cubic Ag7Sn (space group No. 225), neutral C_i defect, supercell of 32 atoms
functional: PBEsol
D(E) averaged from about 0.4 eV below to about 0.4 eV above EF: 0.274 states/eV per atom

Ta4W, slab cut parallel to the (100) plane, around 7 Å thick, {210} surface in the parent cubic setting
functional: PBEsol
work function Φ: 4.09 eV

rhombohedral hafnium disulfide (space group No. 166), two-dimensional crystal, number of layers: 4
functional: HSE06+D3
computed band-gap energy: 1.95 eV
observed: bulk HfS2 (P-3m1): band gap 1.7 eV

MoTa, slab cut parallel to the (001) plane, around 11 Å thick, {110} surface in the parent cubic setting
functional: HLE17
D(E) averaged from about 0.2 eV below to about 0.2 eV above EF: 0.734 states/eV per atom

cubic Al16Pt7Ti6 (space group No. 225), Zr_Ti defect, 1 in every 6 substituted
functional: rMS-RPBEl
remark: doubtful: it includes the strain energy of another functional's geometry
substitution energy: -0.54 eV

tetragonal CrNi2 (space group No. 139)
functional: HSE06
D(E) averaged from about 0.4 eV below to about 0.4 eV above EF: 0.718 states/eV per atom

orthorhombic ordered PbSe0.75Te0.25 (space group No. 44), Sb_Pb defect (site 2 of 3), 1 in every 16 substituted
functional: LDA
remark: doubtful: it includes the strain energy of another functional's geometry
substitution energy: 0.92 eV

tetragonal Hf4Rh5Sc (space group No. 123), (101) facet, 9.5 Å thick film
functional: r2SCAN
mean NN distance: 2.651 Å
vertical distance between the film's topmost and bottommost nuclei: 8.716 Å
shortest interatomic distance: 2.584 Å

TlCrO2Cl2 (space group Pmm2)
functional: r2SCAN
magnetic moment per atom: 0.50 μB/atom

trigonal F6NaPtRb (space group No. 149), neutral H_i defect, 27-atom host supercell, chemical potentials taken from the elemental phases
functional: LDA
remark: doubtful: it includes the strain energy of another functional's geometry
E_f: -0.01 eV

ScHfGa6 (space group P4/mmm), neutral Sc vacancy, 32-atom cell, from the pure elements
functional: r2SCAN
remark: doubtful
E_f: 2.28 eV

Pt2GeSn (space group Pmmn), neutral Pt vacancy, 32-atom cell
functional: PBEsol
D(E) averaged from about 0.4 eV below to about 0.4 eV above EF: 0.391 states/eV per atom